Simulation summary

Task: estimate the r2SCAN result for InRh(BO3)2 [R-3].
Answer: atomic volume 9.8 Å^3/atom

Task: estimate the r2SCAN result for W2TaZr2C5 [P3m1, no. 156].
Answer: atomic volume 11.4 Å^3/atom

Task: estimate the r2SCAN result for orthorhombic Y2Mo3O12 [Pbcn].
Answer: atomic volume 20.9 Å^3/atom
Measurements on Y2Mo3O12 (P-421m) find a volume of 16.54 Å³/atom (293 K, diffraction).

Task: estimate the r²SCAN+U result for NiSmO3 [R-3, no. 148].
Answer: atomic volume 10.8 Å^3/atom
Experimentally, NiSmO3 (Pnma) has a volume of 10.96 Å³/atom (diffraction).

Task: estimate the r²SCAN+U result for Al7VO12 [R3].
Answer: atomic volume 8.7 Å^3/atom

Task: estimate the HSEsol result for Sn7Zn8Cu16GeTe7Se24S [Cm, no. 8].
Answer: atomic volume 23.6 Å^3/atom

Q: What does HSE06 give for SnO5S [C2/c, no. 15]?
A: The atomic volume is 13.3 Å^3/atom.

Q: What does r2SCAN give for Cu3Mg [R-3m, no. 166]?
A: The atomic volume is 13.5 Å^3/atom.

Q: What does r2SCAN give for Co2KP2 [I4/mmm, no. 139]?
A: The atomic volume is 17.5 Å^3/atom.

Q: What does r2SCAN give for AlScPbS4 [P21, no. 4]?
A: The atomic volume is 23.1 Å^3/atom.

Q: What does r2SCAN give for Co2LaB2 [I4/mmm, no. 139]?
A: The atomic volume is 13.2 Å^3/atom.

Task: estimate the r2SCAN result for TlFeNi2 [P4/nmm, no. 129].
Answer: atomic volume 15.7 Å^3/atom

Q: What does r²SCAN+rVV10 give for Cs2S2 [Pbam, no. 55]?
A: The atomic volume is 33.7 Å^3/atom.
Measurements on Cs2S2 (Immm) find a volume of 43.97 Å³/atom (diffraction).

Task: estimate the r²SCAN+rVV10 result for RuHf2Te2 [I4/mmm, no. 139].
Answer: atomic volume 22.8 Å^3/atom

Q: What does r2SCAN give for Ta2Al3Gd4TlO16 [P21/c, no. 14]?
A: The atomic volume is 12.1 Å^3/atom.

Q: What does r²SCAN+rVV10 give for V2Ag4NaKO8 [P-1, no. 2]?
A: The atomic volume is 15.0 Å^3/atom.

Task: estimate the r2SCAN result for Y2Cu5Be2Al3 [P2/m].
Answer: atomic volume 14.8 Å^3/atom

Q: What does r2SCAN give for Ru2Er3Ge3 [Cmcm, no. 63]?
A: The atomic volume is 19.5 Å^3/atom.

Q: What does r2SCAN give for Si41C39 [Cm, no. 8]?
A: The atomic volume is 10.5 Å^3/atom.

Task: estimate the r²SCAN+rVV10 result for CsBa2LaPt2Zn2C12 [P-3m1].
Answer: atomic volume 16.1 Å^3/atom

Q: What does r2SCAN give for CoAs2 [Fm-3m, no. 225]?
A: The atomic volume is 15.7 Å^3/atom.
Measurements on CoAs2 (P21/c) find a volume of 15.42 Å³/atom (diffraction).

Task: estimate the r2SCAN result for ZnCd3Mg2Li6Te6Br6 [Pm, no. 6].
Answer: atomic volume 29.9 Å^3/atom

Q: What does r2SCAN give for NaLi5Ga8Sb2Te12 [P1]?
A: The atomic volume is 30.3 Å^3/atom.

Task: estimate the r2SCAN result for W2PbCaO8 [I-4, no. 82].
Answer: atomic volume 14.1 Å^3/atom